Calculated properties

| Compound | Space group | System | Theory | Volume [A^3/atom] | experiment |
|---|---|---|---|---|---|
| AgCu3Al6 | P3m1 | - | SevenNet-0 (machine-learned potential) | 16 | - |
| Ga6Al2Se5S3 | P3m1 | +3% biaxial strain in the (0001) plane | HSE06+D3 | 25 | - |
| SrHfPb2O6 | F-43m | - | HSE06 | 14 | - |
| Lu4FeZn3 | P4/mmm | - | PBEsol | 19 | - |
| Bi2O2Te | I4/mmm | - | PET-OMAD-S (machine-learned potential) | 20 | - |
| MoRu2Co | Pmm2 | - | SOGGA | 13 | - |
| CO2 | Pa-3 | at 0.5 GPa | PET-OMAD-S+D3(BJ) (machine-learned potential) | 14 | CO2 (Pa-3) at ambient pressure: volume 14.82 Å³/atom (150 K, diffraction) |
| Gd2Cu2S5 | P42/m | - | HSEsol | 20 | - |